Bi1 Sb1 Te3 in P2_1/m, monoclinic / r2SCAN+rVV10 / pressure derivative of the band gap -43.4 meV/GPa / calculated band gap volume deformation potential 1.13 eV / calculated rate of change of the minimum vertical gap with the natural logarithm of volume 2.27 eV / inverse volume compressibility 26.0 GPa
B4 Cu1 Ho2 O10 in P2_1/c, monoclinic / DFT-r2SCAN (remark: 4f levels left out; 4f moments left out) / pressure derivative of the band gap -7.0 meV/GPa / calculated band gap volume deformation potential 1.44 eV / calculated rate of change of the minimum vertical gap with the natural logarithm of volume 1.24 eV / volume dependence of the magnetic moment, ∂ln m/∂ln V 0.10 / inverse volume compressibility 206 GPa
Ge1 Li2 O4 Zn1 in Pc, monoclinic / DFT-r2SCAN / pressure derivative of the band gap 25.7 meV/GPa / calculated band gap volume deformation potential -2.32 eV / calculated rate of change of the minimum vertical gap with the natural logarithm of volume -2.32 eV / inverse volume compressibility 90.5 GPa
B1 P1 in R-3m, rhombohedral / DFT-r2SCAN / pressure derivative of the band gap -2.8 meV/GPa / calculated band gap volume deformation potential 0.47 eV / calculated rate of change of the minimum vertical gap with the natural logarithm of volume -0.88 eV / inverse volume compressibility 167 GPa [experimental value: B1 P1 (F-43m): bulk modulus = 172 GPa]
C16H10AgClN2O4 in Pc, monoclinic / r2SCAN+rVV10 / pressure derivative of the band gap -84.0 meV/GPa / calculated band gap volume deformation potential 1.32 eV / calculated rate of change of the minimum vertical gap with the natural logarithm of volume 0.96 eV / inverse volume compressibility 15.7 GPa
O4 Se1 V1 in P2_1/c, monoclinic / r2SCAN+U / pressure derivative of the band gap -84.4 meV/GPa / calculated band gap volume deformation potential 4.01 eV / calculated rate of change of the minimum vertical gap with the natural logarithm of volume 3.95 eV / volume dependence of the magnetic moment, ∂ln m/∂ln V 0.16 / inverse volume compressibility 47.6 GPa
C26H24CoN2O12 in P-1, triclinic / r2SCAN+rVV10 / pressure derivative of the band gap -80.7 meV/GPa / calculated band gap volume deformation potential 1.41 eV / calculated rate of change of the minimum vertical gap with the natural logarithm of volume 1.41 eV / inverse volume compressibility 17.5 GPa
B2 Ni3 O8 Pt1 in C2/m, monoclinic / r2SCAN+U / pressure derivative of the band gap 12.6 meV/GPa / calculated band gap volume deformation potential -2.24 eV / calculated rate of change of the minimum vertical gap with the natural logarithm of volume -2.46 eV / volume dependence of the magnetic moment, ∂ln m/∂ln V 0.03 / inverse volume compressibility 178 GPa
Ca2 F2 O2 in C2/m, monoclinic / DFT-r2SCAN / pressure derivative of the band gap -1.7 meV/GPa / calculated band gap volume deformation potential 0.15 eV / calculated rate of change of the minimum vertical gap with the natural logarithm of volume -0.71 eV / inverse volume compressibility 90.6 GPa
Ba4 O10 Sn3 in I4/mmm, tetragonal / DFT-r2SCAN / pressure derivative of the band gap 79.1 meV/GPa / calculated band gap volume deformation potential -10.6 eV / calculated rate of change of the minimum vertical gap with the natural logarithm of volume -10.1 eV / inverse volume compressibility 133 GPa
As1 Bi1 Mn2 O6 in Pnma, orthorhombic / r2SCAN+U / pressure derivative of the band gap -42.3 meV/GPa / calculated band gap volume deformation potential 3.62 eV / calculated rate of change of the minimum vertical gap with the natural logarithm of volume 3.45 eV / volume dependence of the magnetic moment, ∂ln m/∂ln V 0.07 / inverse volume compressibility 85.5 GPa
Be1 O7 Si2 Sr2 in P-42_1m, tetragonal / DFT-r2SCAN / pressure derivative of the band gap 52.0 meV/GPa / calculated band gap volume deformation potential -5.86 eV / calculated rate of change of the minimum vertical gap with the natural logarithm of volume -6.07 eV / inverse volume compressibility 113 GPa
PbTiO3 in C2/c / DFT-r2SCAN / pressure derivative of the band gap -23.4 meV/GPa / calculated band gap volume deformation potential 0.83 eV / calculated rate of change of the minimum vertical gap with the natural logarithm of volume 1.95 eV / inverse volume compressibility 35.5 GPa [experimental value: PbTiO3 (P4mm): bulk modulus = 81.56 GPa]
O7 Pt1 Rb4 Si2 in P-1, triclinic / DFT-r2SCAN / pressure derivative of the band gap 20.8 meV/GPa / calculated band gap volume deformation potential -0.73 eV / calculated rate of change of the minimum vertical gap with the natural logarithm of volume -0.82 eV / inverse volume compressibility 35.3 GPa
F6 Fe2 Zn1 in P4_2/mnm, tetragonal / r2SCAN+U / pressure derivative of the band gap 17.1 meV/GPa / calculated band gap volume deformation potential -1.92 eV / calculated rate of change of the minimum vertical gap with the natural logarithm of volume -1.92 eV / volume dependence of the magnetic moment, ∂ln m/∂ln V 0.05 / inverse volume compressibility 113 GPa
Ca2 Mg1 Mn1 Se4 in P2/m, monoclinic / DFT-r2SCAN / pressure derivative of the band gap -52.5 meV/GPa / calculated band gap volume deformation potential 3.15 eV / calculated rate of change of the minimum vertical gap with the natural logarithm of volume 3.00 eV / volume dependence of the magnetic moment, ∂ln m/∂ln V 0.04 / inverse volume compressibility 59.9 GPa